DFT results

MACE-MPA-0 (machine-learned potential) predicts that B1 YSb (under 4.5 GPa pressure) has a mean atomic volume of 28.1 A^3/atom. In the lab, YSb (Fm-3m) at ambient pressure shows a volume of 29.28 Å³/atom (diffraction). LDA predicts that TiHfPb2O6 (P4mm, No. 99) has a mean atomic volume of 12.8 A^3/atom. PET-OMat-S (machine-learned potential) gives Al3Ga4Sb7 (R3m, No. 160) a mean atomic volume of 30.1 A^3/atom. PBE gives Al (Fm-3m, No. 225) a mean atomic volume of 16.5 A^3/atom. In experiments on Al (Fm-3m), the volume is 16.41 Å³/atom (diffraction). SevenNet-0 (machine-learned potential) predicts that Al2BiLuO6 (R32, No. 155) has a mean atomic volume of 10.5 A^3/atom. PBE predicts that AlLiS2 (P3m1, No. 156) has a mean atomic volume of 20.2 A^3/atom. r2SCAN gives AlSb (Pmmn, No. 59) a mean atomic volume of 23.5 A^3/atom. Experiment gives AlSb (F-43m) a volume of 28.86 Å³/atom (diffraction). PW91 gives alpha-quartz SiO2 a mean atomic volume of 13.4 A^3/atom. Experimentally, it has a volume of 12.56 Å³/atom (diffraction). PET-OMat-S (machine-learned potential) predicts that MoW4 (C2/m, No. 12) (+2.4% (100) biaxial strain) has a mean atomic volume of 16.6 A^3/atom. PBE predicts that RuVO4 (Cmmm, No. 65) (+2% (001) biaxial strain) has a mean atomic volume of 10.5 A^3/atom. r2SCAN+D3(BJ)-ATM gives SnBaP2O8 (C2/m, No. 12) a mean atomic volume of 14.0 A^3/atom. When it is measured, the volume is 14.13 Å³/atom (293 K, diffraction). rigid-ion Morse (force field) predicts that SrCu2O2 (I41/amd) (+3% biaxial strain in the (001) plane) (remark: doubtful: it relaxed to a cell whose proportions differ from the given one's by over 8%) has a mean atomic volume of 14.3 A^3/atom. CHGNet 0.3.0 (machine-learned potential) gives V2GaAlSe8 (C2, No. 5) (-0.75% (001) biaxial strain) a mean atomic volume of 28.4 A^3/atom. MACE-MPA-0 (machine-learned potential) predicts that K3ClI2 (P-3m1, No. 164) (-2.4% (11-20) biaxial strain) has a mean atomic volume of 40.0 A^3/atom. rVV10 gives GeSiP2 (P3m1, No. 156) (under 0.5 GPa pressure) a mean atomic volume of 23.3 A^3/atom. PBE predicts that Cu3Au-type CdPt3 has a mean atomic volume of 16.4 A^3/atom. PBE gives kyanite (Al2SiO5) (P-1, No. 2) (+3% axial strain in the [001] direction) a mean atomic volume of 9.6 A^3/atom. In experiments on unstrained Al2SiO5 (P-1), the volume is 9.19 Å³/atom (diffraction). PET-MAD-S 1.6 (machine-learned potential) predicts that TiHf3N4 (I4/mmm, No. 139) has a mean atomic volume of 11.2 A^3/atom. SevenNet-l3i5 (machine-learned potential) predicts that Sn2GeSiO8 (Pm, No. 6) (+3% (001) biaxial strain) has a mean atomic volume of 10.9 A^3/atom. LDA gives MnTh2N3 (C2/m, No. 12) a mean atomic volume of 13.6 A^3/atom. PBE predicts that TiSrO3 (Amm2, No. 38) has a mean atomic volume of 12.3 A^3/atom. Experimentally, TiSrO3 (Pm-3m) has a volume of 11.85 Å³/atom (diffraction). rev-vdW-DF2 gives AlBN2 (C2/m, No. 12) (under 1.5 GPa pressure) a mean atomic volume of 10.4 A^3/atom. PBE+SOC gives fluorite-type SnO2 (Fm-3m, No. 225) a mean atomic volume of 11.3 A^3/atom. Experimentally, SnO2 (P42/mnm) has a volume of 11.92 Å³/atom (diffraction). MACE-MPA-0+D3(BJ) (machine-learned potential) predicts that CsBr (F-43m, No. 216) has a mean atomic volume of 65.6 A^3/atom. r2SCAN+D3(BJ) gives HCl (I4mm, No. 107) (under 2 GPa pressure) (remark: doubtful) a mean atomic volume of 16.1 A^3/atom. When HCl (Cmc21) at ambient pressure is measured, the volume is 19.77 Å³/atom (diffraction). PBEsol gives Ni2CoW (Pmmm, No. 47) (remark: not the ground state) a mean atomic volume of 11.6 A^3/atom. r2SCAN+D3(BJ) predicts that NbReS4 (P-6m2) has a mean atomic volume of 18.5 A^3/atom. rev-vdW-DF2 predicts that AuTlAsCl (P3m1) (at 4 GPa) has a mean atomic volume of 26.8 A^3/atom. PET-MAD-S 1.6 (machine-learned potential) predicts that Na4BrCl3 (Pm-3m, No. 221) (+4.5% (001) biaxial strain) has a mean atomic volume of 24.8 A^3/atom. PBE predicts that Cu2OSe (P-4m2) (+0.8% biaxial strain in the (001) plane) has a mean atomic volume of 15.7 A^3/atom. SevenNet-l3i5 (machine-learned potential) predicts that Ta2LiKO6 (R32, No. 155) has a mean atomic volume of 12.4 A^3/atom. PBE gives Cu2TeSe (P-6m2, No. 187) (-2% (0001) biaxial strain) a mean atomic volume of 18.9 A^3/atom.